[mBJ] Na3Li3Sb2 [P-6m2]: m_e* = 0.44 m_0
[RPBE+D3] 3C-gallium monophosphide (remark: doubtful): m_e* = 0.11 m_0 [experimental value: electron mass = 0.25 m_e (n-type, cyclotron mass, B along [100], pulsed-field cyclotron resonance)]
[r2SCAN] TaWTi2 [F-43m] (remark: doubtful): speed of sound (longitudinal, polycrystalline) = 4.633 km s⁻¹, polycrystalline transverse sound velocity = 2.092 km s⁻¹, elastic Debye temperature θ_D = 273.7 K
[PBEsol] sphalerite zinc monoselenide, +1% isotropic strain within the (001) plane: speed of sound (longitudinal, polycrystalline) = 4.368 km s⁻¹, polycrystalline transverse sound velocity = 2.319 km s⁻¹, elastic Debye temperature θ_D = 273.4 K [experimental value: unstrained ZnSe (F-43m): longitudinal speed of sound = 4.27 km/s (298 K), transverse speed of sound = 2.46 km/s, Debye temperature = 289 K (calorimetric, low-temperature heat capacity)]